First-principles data

## Fe2VO4 (C2/m)
r²SCAN+U results
maximum magnetic moment on an individual atom: 3.47 μ_B
J_s: 1.07 T
energy of the lowest non-ferromagnetic order relative to the ferromagnetic state: -22 meV per magnetic atom
lab value: Fe2VO4 (spinel, Fd-3m): saturation moment per atom = 0.103 μB

## orthorhombic caesium tetraiodomercurate (Pnma)
r²SCAN+rVV10 results
enthalpy of formation: -1.19 eV per atom

## cubic Rb2KGaF6
DFT (r2SCAN) results
r2SCAN-calculated ε_inf: 2.05

## tetragonal AcMnC (P4/nmm)
DFT (r2SCAN) results
crystallographic density D_x: 8.18 g/cm³
energy relative to competing phases: 86 meV/atom
atomisation energy per atom: 4.83 eV per atom
DOS at E_F: 0.29 per eV per atom

## monoclinic Lu4Fe3O12 (C2/m)
DFT (r2SCAN) results
theoretical smallest direct band-gap energy E_g,dir: 0.83 eV

## NbVBr2Cl4 (C2)
r²SCAN+U+rVV10 results
maximum magnetic moment on an individual atom: 2.39 μ_B
J_s: 0.00 T

## perovskite NaOsO3
r²SCAN+rVV10 results
enthalpy of formation: -1.47 eV per atom

## YGaAl (Pnma)
DFT (r2SCAN) results
enthalpy of formation: -0.65 eV per atom

## KBO2 (I-42d)
DFT (r2SCAN) results
crystallographic density D_x: 3.40 g/cm³
energy relative to competing phases: 221 meV/atom
atomisation energy per atom: 5.43 eV per atom
lab value: KBO2 (R-3c): density = 2.3 g/cm³ (298 K)

## cubic Hg2ZrOF6 (Fd-3m)
hybrid DFT (HSE06) results
theoretical smallest direct band-gap energy E_g,dir: 3.16 eV

## TiNi3-type ThPd3 (P6_3/mmc)
DFT (r2SCAN) results
net magnetization: 0.00 μB/atom

## tetragonal UMgSn (I4/mmm)
DFT (PBE) results
enthalpy of formation: 0.05 eV per atom

## orthorhombic K2AuAlAs2 (Ibam)
hybrid DFT (HSE06) results
theoretical band gap: 1.90 eV

## hexagonal Lu2Co3Si (P6_3/mmc), spin-unpolarized
DFT (r2SCAN) results
crystallographic density D_x: 10.78 g/cm³
atomisation energy per atom: 4.97 eV per atom
DOS at E_F: 0.746 per eV per atom

## monoclinic MnFe2S4 (Pc)
DFT (r2SCAN) results
theoretical band gap: 1.00 eV

## tetragonal LaRu2Si2 (I4/mmm)
DFT (r2SCAN) results
enthalpy of formation: -0.94 eV per atom

## Ta5PdSi2 (I4/mcm)
DFT (r2SCAN) results
net magnetization: 0.00 μB/atom

## monoclinic Li3CrCl6 (C2/m)
r²SCAN+rVV10 results
crystallographic density D_x: 2.48 g/cm³
energy relative to competing phases: 38 meV/atom
atomisation energy per atom: 3.52 eV per atom

## cubic Ti13Sb3 (Fm-3)
DFT (PBE) results
enthalpy of formation: -0.30 eV per atom

## orthorhombic Eu2Si (Pnma)
DFT (PBE) results
maximum magnetic moment on an individual atom: 6.82 μ_B
J_s: 1.88 T
abs((N_↑ − N_↓)/(N_↑ + N_↓)) at E_F: 98 %
energy of the lowest non-ferromagnetic order relative to the ferromagnetic state: 28 meV per magnetic atom

## cadmium silicon diphosphide chalcopyrite
hybrid DFT (HSE06) results
theoretical smallest direct band-gap energy E_g,dir: 2.01 eV
lab value: smallest direct gap = 2.75 eV (chalcopyrite, 300 K, A, B, C transitions unresolved, electroreflectance)

## hexagonal Zr6CoAl2 (P-62m)
DFT (r2SCAN) results
crystallographic density D_x: 6.04 g/cm³
energy relative to competing phases: 9 meV/atom
atomisation energy per atom: 5.45 eV per atom
DOS at E_F: 0.99 per eV per atom
lab value: density = 6.08 g/cm³ (β1-K2UF6 type, X-ray density, X-ray powder diffraction)

## orthorhombic BaBi3O4Te2 (Amm2)
DFT (r2SCAN) results
theoretical band gap: 0.00 eV

## OsO3F2 (Ima2)
hybrid DFT (HSE06) results
theoretical band gap: 3.65 eV

## trigonal EuMg2Sb2 (P-3m1)
DFT (r2SCAN) results
net magnetization: 0.00 μB/atom
lab value: saturation moment per atom = 1.4 μB (trigonal CaAl2Si2-type, single crystal, in a saturating field, 1.8 K, isothermal magnetization up to 5.5 T)

## tetragonal Fe5N (I4/m)
DFT (r2SCAN) results
enthalpy of formation: 0.01 eV per atom

## monoclinic KLi2AlF6 (C2/m)
DFT (PBE) results
crystallographic density D_x: 2.30 g/cm³
energy relative to competing phases: 9 meV/atom
atomisation energy per atom: 4.65 eV per atom

## LiBiO2 (Iba2)
r²SCAN+rVV10 results
crystallographic density D_x: 7.11 g/cm³
atomisation energy per atom: 4.10 eV per atom

## triclinic PtBrCl (P-1), compare: mixture
DFT-LDA results
LDA equilibrium volume: 22.83 Å³ per atom
E_form calculated within the LDA: -0.356 eV per atom

## tetragonal RbAgC2 (P4/mmm), start: r²SCAN
G0W0 from r²SCAN results
G0W0-corrected r2SCAN minimum direct band gap: 4.83 eV
smallest vertical gap minus band gap by single-shot GW on r2SCAN orbitals: 0.24 eV

## monoclinic dilithium carbonate
r²SCAN0 results
theoretical band gap: 8.53 eV
lab value: optical gap = 7.5 eV (roughly, between 7.1 and 7.6 eV by the onset's assumed shape, at 295 K, by reflection electron energy loss spectroscopy)

## triclinic SrLaTiMoO6 (P-1)
DFT (r2SCAN) results
maximum magnetic moment on an individual atom: 1.41 μ_B
J_s: 0.00 T
energy of the lowest non-ferromagnetic order relative to the ferromagnetic state: -89.1 meV per magnetic atom